First-principles data

According to LDA, Pb2SSe (space group R-3m) has a volume per atom of 26.4 Å³ per atom.

According to PET-OMat-S (machine-learned potential), In2AsSb (space group P-4m2) has a volume per atom of 33.0 Å³ per atom.

At the MACE-MPA-0 (machine-learned potential) level, Ni3Cu3Sb2 (space group P-4m2) shows a volume per atom of 13.7 Å³ per atom.

At the GFN1-xTB (tight binding) level, Ge3Si5 (space group Cmm2) (at 4 GPa) shows a volume per atom of 21.8 Å³ per atom.

According to LDA, GaAlN2 (space group P3m1) (+0.5% biaxial strain in the (10-10) plane) has a volume per atom of 10.8 Å³ per atom.

At the CHGNet 0.3.0 (machine-learned potential) level, CoCu (space group P-6m2) (+1.6% biaxial strain in the (10-10) plane) shows a volume per atom of 11.6 Å³ per atom.

In the lab, AgBiCr2O8 (I-4) shows a volume of 12.94 Å³/atom (diffraction). According to PET-MAD-S 1.6 (machine-learned potential), AgBiCr2O8 (space group I-4) has a volume per atom of 12.5 Å³ per atom.

As measured, unstrained InFeO3 (P63/mmc) has a volume of 11.67 Å³/atom (296 K, diffraction). At the PBEsol level, InFeO3 (space group P6_3/mmc) (-3% biaxial strain in the (0001) plane) shows a volume per atom of 10.8 Å³ per atom.

According to MACE-MPA-0+D3(BJ) (machine-learned potential), Li2LuCl5 (space group I4/m) has a volume per atom of 23.4 Å³ per atom.

At the PBE+D3(BJ) level, CuInI4 (space group P-3m1) (+2.4% biaxial strain in the (0001) plane) shows a volume per atom of 32.3 Å³ per atom.

As measured, unstrained Pt3Ag (Pm-3m) has a volume of 14.83 Å³/atom (diffraction). According to PET-OMat-S (machine-learned potential), Pt3Ag (space group Cmmm) (-0.5% uniaxial strain along [001]) has a volume per atom of 15.9 Å³ per atom.

According to LDA, YScGaN3 (space group P3m1) has a volume per atom of 11.3 Å³ per atom.

At the MACE-MPA-0+D3(BJ) (machine-learned potential) level, Mg4TiSnO8 (space group P2/m) shows a volume per atom of 10.8 Å³ per atom.

According to LDA, KIn2CP (space group P4mm) (remark: doubtful: it relaxed to a cell whose proportions differ from the given one's by over 8%) has a volume per atom of 24.1 Å³ per atom.

At the PBEsol level, TiSiC2 (space group P3m1) (+0.8% biaxial strain in the (0001) plane) shows a volume per atom of 11.7 Å³ per atom.

At the LDA level, MgIn3 (space group Pm-3m) shows a volume per atom of 22.9 Å³ per atom.

Measurements on V3Si (Pm-3n) find a volume of 13.03 Å³/atom (diffraction). According to PBEsol, A15 trivanadium silicide has a volume per atom of 12.6 Å³ per atom.

When AlSb (F-43m) is measured, the volume is 28.86 Å³/atom (diffraction). According to PBE+D3(BJ), aluminum antimonide (space group F-43m) has a volume per atom of 29.0 Å³ per atom.

In experiments on unstrained Bi8Te9 (R-3m), the volume is 34.02 Å³/atom (diffraction). According to GFN1-xTB (tight binding), Bi8Te9 (space group R-3m) (+2.25% biaxial strain in the (0001) plane) has a volume per atom of 31.1 Å³ per atom.

At the PBEsol level, FePtGeSi (space group P2_1) (remark: doubtful) shows a volume per atom of 13.5 Å³ per atom.

Experiment gives MnCo2Si (Fm-3m) a volume of 11.09 Å³/atom (diffraction). According to r2SCAN, Heusler MnCo2Si (space group Fm-3m) has a volume per atom of 11.0 Å³ per atom.

At the SevenNet-l3i5 (machine-learned potential) level, FeCo7 (space group P4/mmm) shows a volume per atom of 11.0 Å³ per atom.

According to rigid-ion Morse (force field), Li4TiO4 (space group Cmcm) has a volume per atom of 10.1 Å³ per atom.

In the lab, TeO2 (P43212) shows a volume of 14.66 Å³/atom (diffraction). At the SevenNet-0 (machine-learned potential) level, paratellurite (tellurium dioxide) shows a volume per atom of 15.8 Å³ per atom.